LuHOSe (P21/m) by r2SCAN => volume 15.8 Å³ per atom
Co2B (I4/mcm) by HSE06 => volume 8.7 Å³ per atom [experiment: volume 8.85 Å³/atom (diffraction)]
AuCu2In (P4/mmm) by LDA => volume 14.6 Å³ per atom
Na2TeBr3Cl3 (Cm) by HSE06 => volume 32.4 Å³ per atom
CsTlCu2Br4 (I222) by HSE06 (remark: doubtful: it relaxed to a cell whose proportions differ from the given one's by over 8%) => volume 37.6 Å³ per atom
InSbO3 (R3m), at 3 GPa by AM05 => volume 15.2 Å³ per atom
Ta4Pd3Pt3 (Cmmm) by MACE-MPA-0 (machine-learned potential) => volume 16.3 Å³ per atom
CoNiCu (Imm2) by PBEsol => volume 10.7 Å³ per atom
W2VC2Si (Amm2) by PBEsol => volume 11.7 Å³ per atom
CaNaSCl (R3m) by r²SCAN+rVV10 => volume 23.9 Å³ per atom
Hg3ZnSTe3 (R3m) by r2SCAN => volume 31.3 Å³ per atom
β-silicon nitride, at 6 GPa by r2SCAN => volume 10.2 Å³ per atom [experiment: Si3N4 (P63/m) at ambient pressure: volume 10.39 Å³/atom (200 K, diffraction)]
HfZrMo4 (F-43m) by TPSS => volume 18.0 Å³ per atom
Ca3PCl3 (Cmmm) by BEEF-vdW => volume 27.1 Å³ per atom [experiment: Ca3PCl3 (Pm-3m): volume 26.22 Å³/atom (diffraction)]
Ta4NbW (Amm2) by r2SCAN => volume 17.6 Å³ per atom
TiSi5C6 (P3m1) by r²SCAN+D3(BJ)-ATM => volume 10.7 Å³ per atom
Hf4RhZn (P4/mmm), +2% biaxial strain in the (001) plane by PBEsol => volume 18.9 Å³ per atom
PbZn4S4Te (R3m) by MACE-MPA-0 (machine-learned potential) => volume 24.6 Å³ per atom
ordered Ge0.25Si0.75 (P-4m2), -0.75% biaxial strain in the (001) plane by optPBE-vdW => volume 21.1 Å³ per atom
Hf3N4 (hafnium(IV) nitride) (C2/m) by r2SCAN => volume 13.0 Å³ per atom [experiment: Hf3N4 (I-43d): volume 10.75 Å³/atom (diffraction)]
NaLaIn2Cl6 (R3) by r²SCAN0+SOC => volume 31.9 Å³ per atom
Sn3SbO4F3 (R3) by vdW-DF2 => volume 19.5 Å³ per atom
Al3NPAs (P3m1) by PET-OMAD-S (machine-learned potential) => volume 17.5 Å³ per atom
ordered Cd0.8Hg0.2Te (Imm2) by r2SCAN => volume 35.3 Å³ per atom